Fe₄Ni (space group R-3m, rhombohedral) was studied in DFT-r2SCAN, where its plasma frequency anisotropy ω_p,mid/ω_p,max along the principal axes equals 0.98, its solar absorptivity of a planar surface equals 34 %, its daylight transmittance at a film thickness of 10 nm equals 27 %, its plasmonic figure of merit −ε′/ε″ at 633 nm equals 0.46, its reflectivity at 633 nm equals 62 % and its reflectance difference between polarizations at 633 nm equals 2 points.

Within DFT-PBEsol, the (103) facet of SrCu₂Si₂ (space group I4/mmm, tetragonal) is found to have an E_surf of 1.09 J/m2.

Within DFT-HSE06, Na₂HgI₄ (space group I-42m, tetragonal) is found to have a calculated band gap of 2.88 eV.

Within r²SCAN+U, Cu2Zn3Sb4O16 (space group P1) is found to have a ΔE_f of -1.26 eV/atom.

Within ensemble Monte Carlo (on r²SCAN's valleys corrected by HSE06), Rb2GeSe3 (space group C2/m) (remark: with the atoms held under strain) is found to have an electron peak velocity v_peak of 0.47 10⁷ cm/s, an applied field needed to bring electrons to 90% of their highest drift velocity of 440 kV/cm, an electron drift mobility in the field direction from Monte Carlo simulation of 12 cm² V⁻¹ s⁻¹, an average energy per electron in an electric field of 20 kV/cm of 0.041 eV, a mean electron velocity over the first 50 nm of travel (E = 20 kV/cm) of 0.02 10⁷ cm/s and an electron drift velocity v_d at E = 20 kV/cm of 0.0245 10⁷ cm/s.

Sr3MgSi2O8 (space group C2/c) was studied in DFT-r2SCAN, where its G equals 65 GPa and its modulus of elasticity in tension equals 163 GPa.

Sr₃Al₂P₄ (space group C2/c, monoclinic) was studied in r²SCAN+rVV10, where its ΔE_f equals -1.19 eV/atom.

Ga₃AlBi₄ (space group P-43m, cubic) was studied in DFT-HSE06, where its mass density equals 6.93 g cm⁻³ and its ΔE vs. competing phases equals 4 meV/atom.

Within DFT-r2SCAN, γ-nickel is found to have a red-green coordinate a* minus yellow-blue coordinate b* of -0.5.

Within r²SCAN+U, Sr₂V₃O₉ (space group Cc, monoclinic) is found to have a bulk modulus B of 90 GPa.

Within DFT-HSE06, NaCd₂InTe₄ (space group I-4, tetragonal) is found to have a calculated band gap of 1.59 eV.

Within DFT-r2SCAN, the (110) facet of Mg₃CdO₄ (space group Pmn2₁, orthorhombic) is found to have an E_surf of 1.35 J/m2.

A-site-ordered perovskite NdCu₃Fe₄O₁₂ (gap: HSE06, wavelength: 589, thickness: 50) was studied in an independent-particle absorption spectrum (r²SCAN+U, shifted to HSE06's gap) (remark: 4f levels left out), where its calculated energy of the absorption threshold above the fundamental gap equals 0.01 eV, its refractive index n (λ = 589 nm) equals 4.15 and its optical anisotropy Δn (589 nm) equals 0.000.

Within r²SCAN+U, CaAu₂O₄ (space group I4₁/a, tetragonal) is found to have a mean atomic volume of 13.0 A^3/atom. Measurements on it find a volume of 12.86 Å³/atom (diffraction).

Within r²SCAN+rVV10, the (101) surface of chalcopyrite CdSiAs2 (space group I-42d) is found to have an E_surf of 0.90 J/m2.

Within DFT-r2SCAN, Cu2ZnSiSe2S2 (space group C2) is found to have a mass density of 4.73 g cm⁻³, a ΔE vs. competing phases of 10 meV/atom and a cohesive energy per atom of 3.69 eV/atom.

SmCuAl (space group P-62m) was studied in DFT-r2SCAN, where its ΔE_f equals -0.45 eV/atom.

Sr₆CdHf(BO₃)₆ (space group R-3, rhombohedral) was studied in DFT-HSE06, where its calculated band gap equals 6.01 eV.

The (10-11) surface of Hf3O (space group R-3c) was studied in DFT-PBEsol, where its E_surf equals 2.28 J/m2.

Within DFT-r2SCAN, Fe₂Pd₅ (space group I4/mmm, tetragonal) is found to have a mass density of 10.71 g cm⁻³, a ΔE vs. competing phases of 12 meV/atom, a cohesive energy per atom of 4.41 eV/atom and a total density of states (TDOS) at E_F of 0.58 per eV per atom.

Tb₂MgGe₂ (space group P4/mbm, tetragonal) was studied in DFT-r2SCAN, where its plasma frequency anisotropy ω_p,mid/ω_p,max along the principal axes equals 0.72, its solar absorptivity of a planar surface equals 53 %, its daylight transmittance at a film thickness of 10 nm equals 23 %, its plasmonic figure of merit −ε′/ε″ at 555 nm equals 0.00, its reflectivity at 555 nm equals 48 % and its reflectance difference between polarizations at 555 nm equals 7 points.

Within Boltzmann equation in the hybrid HSE06, Na₂Se₂O₇ (space group P-1, triclinic) (temperature: 300) is found to have an orientationally averaged κ_ph at T = 300 K from the BTE with HSE06 force constants of 0.851 W/(m·K), a LTC in the most thermally resistive direction at 300 K from the phonon Boltzmann equation at the HSE06 level of 0.62 W/(m·K), a lattice thermal conductivity anisotropy ratio κ_max/κ_min at 300 K (BTE, HSE06) of 1.68, an average fractional linewidth Γ/ω at T = 300 K from the HSE06 phonon BTE of 7.57 % and a fractional contribution of the wave-like channel to κ_ph at T = 300 K (BTE, HSE06 force constants) of 38.14 %.

Sr₂Cu₂ZnO₂S₂ (space group I4/mmm, tetragonal) was studied in HSEsol, where its net spin moment equals 0.00 μ_B/atom.

Fe2TiO5 (space group Cmcm) was studied in PBEsol+DMFT at 600 K with no U on the anions, where its optical absorption edge of the insulator at α = 5 μm⁻¹ from dynamical mean-field theory equals 2.3 eV, its DMFT-calculated linear absorption coefficient for 633 nm light equals 1.1 per μm, its reflectivity at 633 nm (DMFT) equals 16 %, its PM-state gap in the DMFT optical-response calculation equals 1.9 eV and its DMFT solar absorptance of a 200 nm film equals 26.7 %. Measurements on it find a band gap of 2.2 eV.

La₃YSc₄O₁₂ (space group Pm, monoclinic) was studied in DFT-HSE06, where its calculated band gap equals 5.92 eV.

NiGaMo2O8 (space group P1) was studied in r²SCAN+U, where its G equals 73 GPa and its modulus of elasticity in tension equals 192 GPa.

hexaindium heptasulfide (space group P2₁/m, monoclinic) was studied in DFT-r2SCAN, where its bulk modulus B equals 44 GPa.

Within DFT-r2SCAN, TbTe (space group Fm-3m) is found to have an energy width of the hyperbolic regime of 0.00 eV, a CIE 1976 a,b chroma of 39, a lightness L* of 61, an a* of 13, a b* of 37 and a lowest principal plasma energy of 5.97 eV.

MgPd₂Si (space group Cmcm, orthorhombic) was studied in DFT-r2SCAN, where its ΔE_f equals -0.69 eV/atom.

MgSb₂Te₄ (space group R-3m, rhombohedral) (temperature: 900, bands: hse06, doping: 20) was studied in Boltzmann transport with scattering in proportion to the density of states (r²SCAN's bands fitted to HSE06's, with spin-orbit coupling), where its Seebeck coefficient α with DOS-proportional scattering at an n-type carrier density of 10²⁰ cm⁻³ and 900 K equals -37 μV K⁻¹ and its thermopower at p = 10²⁰ cm⁻³ and T = 900 K with a scattering rate proportional to the density of states equals 16 μV K⁻¹.

Within DD-r²SCANH with spin-orbit coupling, LaCuO₂ (space group P3m1, trigonal) is found to have a calculated band gap of 3.04 eV.

Within DFT-r2SCAN, gamma-lead tetragermanate is found to have a net spin moment of 0.00 μ_B/atom.